DFT (PBEsol) run on CuV2O6 [P-1] finished: maximum spin magnetic moment on a single atom = 0.557 Bohr magnetons [measured: ordered moment 0.72 μB (triclinic, for Cu, 0 K, powder neutron diffraction with NMR extrapolation)]
r2SCAN meta-GGA run on Sr6ZnV2O12 [C2/m] finished: maximum spin magnetic moment on a single atom = 0.000 Bohr magnetons
PBE+U run on orthorhombic Sr₄TiCr₂O₁₀ [Imm2, orthorhombic] finished: maximum spin magnetic moment on a single atom = 2.040 Bohr magnetons
MS2 run on rhombohedral AgCrSeTe [R3m, rhombohedral], +1.5% biaxial strain in the (0001) plane finished: maximum spin magnetic moment on a single atom = 2.754 Bohr magnetons
HSEsol run on monoclinic Ba₄FeNiO₈ [Pc, monoclinic], +0.75% biaxial strain in the (001) plane finished: maximum spin magnetic moment on a single atom = 2.955 Bohr magnetons
mBJ run on spinel nickel orthogermanate, spins alternating (001) planes finished: maximum spin magnetic moment on a single atom = 1.780 Bohr magnetons [measured: Ni2GeO4 (cubic, Fd-3m): ordered moment 2.2 μB (for Ni, 4.2 K)]
HSEsol run on MgNiO2 [C2/m] (remark: not the ground state) finished: maximum spin magnetic moment on a single atom = 1.699 Bohr magnetons
PBE+U run on orthorhombic CsInVF₅ [Imma, orthorhombic] finished: maximum spin magnetic moment on a single atom = 1.900 Bohr magnetons
PBE+U run on triclinic CaB₂VO₆ [P1̄, triclinic] finished: maximum spin magnetic moment on a single atom = 1.020 Bohr magnetons
PW91 run on tetragonal KNaNiF₄ [I4mm, tetragonal] finished: maximum spin magnetic moment on a single atom = 1.561 Bohr magnetons
PBE+U run on cubic PbMn₃Cr₄O₁₂ [Im3̄, cubic] finished: maximum spin magnetic moment on a single atom = 3.950 Bohr magnetons
r2SCAN meta-GGA run on rhombohedral Na₂Mn₃BiO₈ [R3̄m, rhombohedral] finished: maximum spin magnetic moment on a single atom = 3.790 Bohr magnetons
HSE03 run on monoclinic NiN₆H₁₂O₄ [C2/m, monoclinic], +3.6% uniaxial strain along [010] finished: maximum spin magnetic moment on a single atom = 1.634 Bohr magnetons
HSE06 hybrid DFT run on orthorhombic V₂GeO₄F₂ [Pnma, orthorhombic], +2% biaxial strain in the (100) plane, other dimensions held finished: maximum spin magnetic moment on a single atom = 1.526 Bohr magnetons
HSE06 hybrid DFT run on tetragonal Pb₂TiMnO₆ [P4/mmm, tetragonal] finished: maximum spin magnetic moment on a single atom = 2.857 Bohr magnetons
r2SCAN meta-GGA run on rhombohedral Li₅CrF₈ [R3̄m, rhombohedral] finished: maximum spin magnetic moment on a single atom = 2.870 Bohr magnetons